* fluorite cerium(IV) oxide, (111) in-plane biaxial strain of +1%: PET-OMat-S+D3(BJ) (machine-learned potential) (remark: without LO-TO splitting) highest-frequency Γ mode without LO–TO splitting 423 cm-1; vs measured: unstrained CeO2 (cubic fluorite, Fm-3m): highest zone-centre phonon = 464 cm⁻¹ (ceramic, 300 K, Raman scattering)
* hcp magnesium metal (P6<sub>3</sub>/mmc), under uniaxial strain of -3.6% in the [11-20] direction: MS-B86bl (remark: doubtful) E<sub>strained</sub> − E<sub>unstrained</sub> 5.607 meV/atom
* NiPt<sub>2</sub>Cr (P4/mmm): PBEsol magnetic moment 0.57 Bohr magnetons per atom
* trigonal MoHfW2S8 (P3m1): rVV10 compression modulus 55 GPa
* MnCd<sub>2</sub>I<sub>6</sub> (P-31m): HLE17 (remark: doubtful) hole eff. mass (directional harmonic avg.) 1.010 m0
* SrGeS<sub>2</sub> (Pm): HSE06 calculated E<sub>g</sub>^dir 1.377 eV
* Ag<sub>3</sub>SbS<sub>2</sub>Se<sub>2</sub> (C2): HSE06 calculated electronic band gap 1.00 eV
* YGd<sub>3</sub>O (Pm-3m), external pressure of 0.5 GPa: PET-OMat-S (machine-learned potential) (remark: without LO-TO splitting) highest-frequency Γ mode without LO–TO splitting 266 cm-1
* Ga2AlAs3 (P3m1), at 2 GPa: GLLB-SC calculated electronic band gap 1.64 eV
* ordered GeS<sub>0.25</sub>Se<sub>0.25</sub>Te<sub>0.5</sub> (R-3m): LDA compression modulus 64 GPa
* GaCu<sub>4</sub>Lu (Cmmm): PBEsol electrical resistivity at 300 K 9.7 micro-ohm cm
* Ga<sub>4</sub>AlAs<sub>2</sub>Bi<sub>3</sub> (Imm2): PET-OMat-S (machine-learned potential) G<sub>H</sub> 24.95 GPa, Young's modulus (Voigt–Reuss–Hill average) 62.56 GPa, Poisson's ratio ν<sub>H</sub> in the Hill approximation 0.254, polycrystalline longitudinal sound velocity 3.514 km/s, shear sound speed (polycrystalline) 2.019 km/s, θ<sub>D</sub>^el 216.4 K
* Ru<sub>3</sub>Ti<sub>3</sub>BP<sub>2</sub> (P-62m): r²SCAN volume 12.9 Å³ per atom
* ordered AlSe<sub>0.5</sub>S<sub>0.5</sub> (Pmn2<sub>1</sub>): PBEsol conduction-band effective mass 1.02 m0
* Ag2ZnSiS4 (Pc): r²SCAN+D3(BJ)-ATM calculated electronic band gap 2.29 eV; vs measured: band gap = 3.28 eV (monoclinic, direct)
* ordered MgSiP<sub>0.5</sub>Sb<sub>0.5</sub>As (C2), (001) in-plane biaxial strain of +3%: PBEsol lowest ω<sub>opt</sub>(Γ) (< 0 if imaginary) 69.63 cm-1
* GaMnSi (I4/mmm), (001) in-plane biaxial strain of +2%: HSE06 D(E) averaged from about 0.2 eV below to about 0.2 eV above E<sub>F</sub> 0.199 states/eV per atom, E<sub>strained</sub> − E<sub>unstrained</sub> 11.25 meV/atom, ⟨σ<sub>∥</sub>⟩ (tension positive) 6.631 GPa
* VCr2S6 (P-31m): r²SCAN+rVV10 ρ 3.663 g/cm³, mean NN distance 2.349 angstrom, lattice parameter a 5.756 angstrom, unit-cell edge length c 5.486 angstrom, mean separation ⟨d⟩ between vanadium and its 6 closest neighbors 2.346 angstrom, mean separation ⟨d⟩ between chromium and its 6 closest neighbors 2.359 angstrom
* ordered Cd<sub>0.25</sub>Hg<sub>0.75</sub>HBr (P1): PET-OMat-S (machine-learned potential) maximum zone-centre phonon frequency ω<sub>max</sub> of the modelled cell 4314 cm-1
* La<sub>2</sub>Mg (Cmcm): SevenNet-l3i5 (machine-learned potential) lowest ω<sub>opt</sub>(Γ) (< 0 if imaginary) 23.30 cm-1
* Zn<sub>2</sub>AgBO<sub>4</sub> (I-42m): HSE06 calculated electronic band gap 2.12 eV
* In<sub>2</sub>SiS (I-42d): DSH calculated electronic band gap 1.29 eV
* Sc2C (R-3m): PBEsol D(E) averaged from about 0.4 eV below to about 0.4 eV above E<sub>F</sub> 0.757 states/eV per atom, maximum zone-centre phonon frequency ω<sub>max</sub> of the modelled cell 583.8 cm-1
* Fe4Pt5 (I4/mmm): r²SCAN formation energy -0.25 eV/atom